Simulation summary

r²SCAN+U gives FeSbOF₆ (space group C2) an energy of formation of -2.34 eV/atom.
r2SCAN predicts that Zn₂Cu₄Rh (space group R3̄m) has an energy of formation of -0.14 eV/atom.
r2SCAN gives Pb₃Cs (space group Fm3̄m) a net moment of 0.00 μB/atom.
r²SCAN+rVV10 gives Rh₄BaP₄ (space group Cmmm) an energy of formation of -0.90 eV/atom.
GW (G0W0@r²SCAN) gives SiO₅S (space group I2₁2₁2₁) a calculated band gap of 9.80 eV.
Experiment gives Ag2Te (P21/c) a bulk modulus of 66.48 GPa (monoclinic beta-Ag2Te, powder, 300 K, high-pressure XRD). r²SCAN+rVV10 gives monoclinic Ag₂Te a bulk modulus of 60 GPa.
r²SCAN+rVV10 gives Th₅Gd₂Ba₃As₁₀ (space group R3̄m) a volume of 29.2 Å³/atom.
r2SCAN predicts that CuMgVO4 (space group Cmcm) has a net moment of 0.00 μB/atom.
an optimally tuned hybrid (PBE-based) gives vacancy-ordered double perovskite PtCs₂Br₆ a tuned share of exact exchange at short range of 38.6 % and a spread of the Wannier function that it's tuned on of 3.63 Å².
r²SCAN+rVV10 gives UO₂(OH)₂·H₂O (space group Ama2) a volume of 12.9 Å³/atom.
r2SCAN predicts that Al₃Hf₂Li (space group R3̄m) has an energy of formation of -0.36 eV/atom.
r2SCAN gives SbAs₂ (space group P3̄m1) an energy of formation of 0.08 eV/atom.
r²SCAN+U gives ordered K₀.₂₅Li₀.₇₅UO₃ (space group Im3̄) an energy of formation of -3.14 eV/atom.
HSE06 predicts that InMn₂AgTe₄ (space group I4̄2m) has a calculated band gap of 2.11 eV.
HSE06 gives TmRb₃O₃ (space group C2/m) (remark: 4f levels left out) a calculated band gap of 3.54 eV.
r²SCAN+rVV10 predicts that CsNa2Bi (space group Fm-3m) has a density of 4.81 g/cm³, an energy above competing phases of 30 meV/atom and a cohesive energy of 1.88 eV/atom.
r2SCAN predicts that BaB2C4 (space group Amm2) has a density of 3.66 g/cm³, an energy above competing phases of -30 meV/atom, a cohesive energy of 6.70 eV/atom and a states at Fermi level of 0.01 per eV per atom.
r2SCAN gives Fe₂CuNa₂O₆ (space group P312) a density of 4.33 g/cm³ and a cohesive energy of 4.36 eV/atom.
HSE06 gives SnBeNa₂S₄ (space group I4̄) a calculated least direct gap of 3.43 eV.
r²SCAN+rVV10 predicts that TiHg₃S₂F₆ (space group P3̄m1) has a density of 6.25 g/cm³, an energy above competing phases of 54 meV/atom and a cohesive energy of 3.63 eV/atom.
r²SCAN+rVV10 gives Ba₃P₁₄ (space group P4̄m2) a net moment of 0.00 μB/atom.
optB86b-vdW gives LiHS·H₂O (space group Cmc2₁) a calculated excess of a free layer's least direct gap over its band gap of 0.00 eV, a depth of a free layer's highest filled level below the vacuum's of 5.72 eV, a step in the vacuum level across a free layer of 0.00 eV, a calculated excess of a free layer's band gap over the crystal's of 0.02 eV and a net moment of a free layer of 0 μB per nm².
r²SCAN+rVV10 gives LaN (space group Pmmn) a net moment of 0.00 μB/atom.
r²SCAN+rVV10 predicts that CsKNb2Se6 (space group Cm) has an energy of formation of -1.12 eV/atom.
a study of an altermagnet's splitting in HSE06 (with r²SCAN+rVV10's k-mesh correction) predicts that MnSnO₄H₂ (space group Fdd2) has a mean altermagnetic splitting in HSE06 of 0.048 eV.
r2SCAN predicts that Co₅P₃O₁₂ (space group P1) has a net moment of 0.40 μB/atom.
r²SCAN+U gives Fe3CrO6 (space group P1) an energy of formation of -1.82 eV/atom.
r2SCAN gives AgH3SO5 (space group P1) a calculated band gap of 3.23 eV.
r2SCAN predicts that CsLiPt (space group P4/nmm) has a calculated band gap of 1.32 eV.
r2SCAN predicts that Ni₂TaZrSi₂ (space group P6̄2m) has a net moment of 0.00 μB/atom.
Experiment gives ThGeO4 (I41/amd) a volume of 14.24 Å³/atom (diffraction). r2SCAN gives ThGeO₄ (space group I4₁/amd) a volume of 14.4 Å³/atom.
HSE06 predicts that PdCl₂ (space group P2₁/c) has a calculated band gap of 1.76 eV.